Calculated properties

KS2Y (No. 166), on the lattice of KBiS2 by DFT-PBEsol => nearest-neighbor distance averaged over all atoms 2.889 Å, mean distance between the yttrium site and the 6 closest atoms 2.773 Å
Al2NP (No. 156) by DFT-PBEsol => cell parameter a 3.458 Å, unit cell dimension c 5.772 Å, calculated density 2.749 g/cm3, nearest-neighbor distance averaged over all atoms 2.025 Å
hcp Zn (P63/mmc), at 8 GPa by DFT-r2SCAN => volume 13.4 Å3/atom [experimental value: Zn (P63/mmc) at ambient pressure: volume = 15.21 Å³/atom (diffraction)]
B2 YZn (Pm-3m), -3% uniaxial strain along [001] by DFT-PBEsol => resistivity–mean free path product in the basal plane 10.85 10⁻¹⁶ Ω m², ρλ along the c-axis 13.45 10⁻¹⁶ Ω m², strain energy 2.979 meV per atom, tension-positive uniaxial stress -1.563 GPa
wurtzite aluminum nitride, +2.4% uniaxial strain along [1-100] by DFT-r2SCAN => calculated VBM–CBM gap 4.74 eV [experimental value: unstrained AlN (wurtzite, P63mc): band gap = 5.9 eV (300 K)]
As2BeK4 (No. 166), on the lattice of K4BeP2 by DFT-PBEsol => calculated Eg^dir 1.143 eV
chalcopyrite ZGP by DFT-PBEsol => volume 19.7 Å3/atom [experimental value: volume = 20.05 Å³/atom (diffraction)]
L10 PtZn, at 2.5 GPa by DFT-PBEsol (remark: without LO-TO splitting) => highest Γ-point phonon frequency 213 cm-1
MgO (Fm-3m), -0.5% biaxial strain in the (001) plane by DFT-PBEsol => volume 9.3 Å3/atom [experimental value: unstrained MgO (Fm-3m): volume = 9.35 Å³/atom (300 K, diffraction)]
N3NbTa2 (No. 174) by rVV10 => ΔEf -1.21 eV/atom
Pb2S2SeSn (No. 139) by DFT-PBEsol (remark: without LO-TO splitting) => highest Γ-point phonon frequency 168 cm-1
CaSi2 (calcium disilicide) (No. 225) by DFT-r2SCAN => volume 24.1 Å3/atom [experimental value: CaSi2 (P-3m1): volume = 22.25 Å³/atom (diffraction)]